Calculated properties

Q: What does LDA give for a nanosheet of Ge2SSe (Pmc21, no. 26) (3 ML) (remark: doubtful)?
A: The ionisation energy is 4.7 eV.
Experimentally, Ge2SSe (alloy, Pnma) has an ionisation energy of 5.6 eV (XPS).